Calculated properties

HSE06 gives ScAs (Pm-3m) (on the lattice of ScSb) a calculated band gap of 0.00 eV. In the lab, unstrained ScAs (Fm-3m) shows a band gap of 0 eV (metallic, no gap). r2SCAN predicts that MnRu4Pb3 (I4/mmm) has a calculated band gap of 0.00 eV. HSE06 predicts that pyrite-type PbO2 (Pa-3) ([111] axis strained uniaxially by +2%) has a calculated band gap of 0.00 eV. In the lab, unstrained PbO2 (β, P42/mnm) shows an optical gap of 1.7 eV. r2SCAN predicts that VTi2ZrC4 (C2/m) (-1.2% biaxial strain parallel to (001)) has a calculated band gap of 0.00 eV. PBEsol+DMFT gives NbZrSc6 (Pmm2) a calculated band gap of 0.00 eV. HSE06 predicts that Pd3Ni3GeSi5 (P4mm) (-2.4% uniaxial strain along [110]) has a calculated band gap of 0.00 eV. r2SCAN+SOC predicts that RhHfP (Pnma) (+3% biaxial strain parallel to (001)) has a calculated band gap of 0.00 eV. PBEsol gives AlFe2BiO6 (P4/mmm) a calculated band gap of 0.00 eV. GLLB-SC gives SnO (Cmce) (at 6 gigapascals) a calculated band gap of 1.82 eV. When SnO (P4/nmm) at ambient pressure is measured, the band gap is 0.7 eV (indirect, optical absorption). LDA predicts that AlMg2NaSeS3 (Cm) has a calculated band gap of 2.80 eV. SOGGA11 predicts that Cd5S3SeTe (R3m) (at 2 gigapascals) has a calculated band gap of 0.00 eV. HSE06 predicts that Nb2LiNaS4 (P-3m1) has a calculated band gap of 1.09 eV. PBEsol predicts that O3-CrLiO2 ([0001] axis strained uniaxially by -0.8%) (remark: not the ground state) has a calculated band gap of 0.86 eV. PBEsol gives ScBaO6I (P312) (using the BaGdO6I cell parameters) a calculated band gap of 1.90 eV. vdW-DF2 gives MoNbSi (Pnma) a calculated band gap of 0.00 eV. M06 gives Al2SSe2 (I4_1md) (at 4 gigapascals) a calculated band gap of 3.99 eV. r2SCAN predicts that CuPtPTe2 (Cmc2_1) (+1% biaxial strain parallel to (100)) has a calculated band gap of 0.00 eV. MS-PBEl gives PbSrCu2Lu2S6 (Amm2) a calculated band gap of 1.83 eV. HSE06+D3 gives BS (P-3m1) a calculated band gap of 3.19 eV. Experimentally, BS (rhombohedral layered r-BS, R-3m) has a band gap of 3.1 eV (powder, 300 K, UV-visible absorption spectroscopy). HSE06 gives InAu2Fe (Pmmm) ([100] axis strained uniaxially by +3%) a calculated band gap of 0.00 eV. HSE06 predicts that L12 SnNi3 (-0.5% biaxial strain parallel to (001)) has a calculated band gap of 0.00 eV. In experiments on unstrained SnNi3 (P63/mmc), the band gap is 0 eV (a metal, no gap). PBEsol gives CoLaGe3 (I4mm) (+2% biaxial strain parallel to (001)) a calculated band gap of 0.00 eV. When unstrained CoLaGe3 (I4mm) is measured, the band gap is 0 eV (a metal, no gap). HSE06 gives Pt3VSe5Te3 (P3m1) a calculated band gap of 0.00 eV. HSEsol gives RbPbRhF6 (F-43m) (at 4 GPa) a calculated band gap of 4.13 eV. revTPSS gives AlIn2N2As (P3m1) (-1% biaxial strain parallel to (0001)) a calculated band gap of 0.00 eV. revPBE0 predicts that InS (P-3m1) has a calculated band gap of 2.44 eV. Experiment gives InS (orthorhombic, Pnnm) a band gap of 1.9 eV. PBEsol gives Ru4Nb4CN3 (Pmm2) a calculated band gap of 0.00 eV. PBEsol predicts that Mg3SnSi2O8 (C2/m) (+2% biaxial strain in the (100) plane) has a calculated band gap of 2.38 eV. revPBE0 predicts that Zn2Hg3Mg2Te7 (R3m) has a calculated band gap of 1.67 eV. PBEsol predicts that NbAg3S3Se (R3m) has a calculated band gap of 1.57 eV. WC predicts that In4NAs3 (P3m1) has a calculated band gap of 0.00 eV. HSE06 gives CuBaSeF (P4/nmm) a calculated band gap of 2.62 eV. When it is measured, the band gap is 3.0 eV (P4/nmm, 298 K, bulk, undoped).